First-principles data

formula, space group, method, volume [Å³/atom], observed
BeCd4Se2Te3, Cm, GGA-PBEsol, 29, -
Sn4S6TeSe, R3m, GGA-PBEsol, 25, -
Sb2Se3, Pnma, PBE+D3(BJ), 26, volume 26.92 Å³/atom (diffraction)
W3MoSe4Te4, Pm, PBE+D3(BJ), 22, -
InGaNSb, R3m, PW91, 23, -
Na4Ag4SeSTe2, I4mm, PBEsol+D3, 22, -
PtIrPd2Ge2Si2, Pm, GGA-PBEsol, 15, -
TaNbTe8, P422, LDA, 28, -
Al5AsSb4, Cm, GGA-PBEsol, 28, -
W6Mo, P-1, EAM (force field), 16, -
TaNb2C3, Immm, PET-OMAD-S (machine-learned potential), 11, -
PdPt, P4/nmm, LDA, 15, -